First-principles data

Compound	Space group	System	Theory	Result	measured
orthorhombic AuCsSe	Cmcm, no. 63	-	r²SCAN	formation energy -0.89 eV/atom	-
trigonal F₆K₂Pb	P3̄m1, no. 164	-	r²SCAN	calculated band gap 4.24 eV	-
monoclinic ISbTe	C2/m, no. 12	-	PBE	formation energy -0.24 eV/atom	formation enthalpy = -55.9 kJ/mol (at 298 K, by electromotive force measurements)
tetragonal F₆MgPb₂	I4/mmm, no. 139	-	r²SCAN	electronic permittivity by r2SCAN 3.15	-
cubic Be₁₂NaNi	Fm3̄c, no. 226	-	r2SCAN+rVV10	density 2.27 g/cm³; energy above competing phases 167 meV/atom; cohesive energy 3.70 eV/atom; states at Fermi level 0.39 per eV per atom	-
tetragonal FeGdSi	P4/nmm, no. 129	-	PBE	volume 18.1 Å³/atom	-
KLi2Be3P3	P63/mmc	compare: mixture	PBEsol against the same mixture	energy in PBEsol above the mixture of its competing phases 42 meV per atom	-
tetragonal CsSbTeZn	P4/nmm, no. 129	-	PBE	magnetic moment 0.00 μB/atom	-
orthorhombic AsBa	Pnma, no. 62	-	PBE	density 5.20 g/cm³; energy above competing phases 190 meV/atom; cohesive energy 3.32 eV/atom; states at Fermi level 0.81 per eV per atom	-
rutile-type F₂V	-	-	r2SCAN+U	calculated least direct gap 2.60 eV	-
Rb2ZnTe2	Ibam	-	HSE06	calculated band gap 2.90 eV	-
rhombohedral BaLi₂Mg₂Si₂	R3̄m, no. 166	-	PBE	volume 22.5 Å³/atom	volume = 22.52 Å³/atom (293 K, diffraction)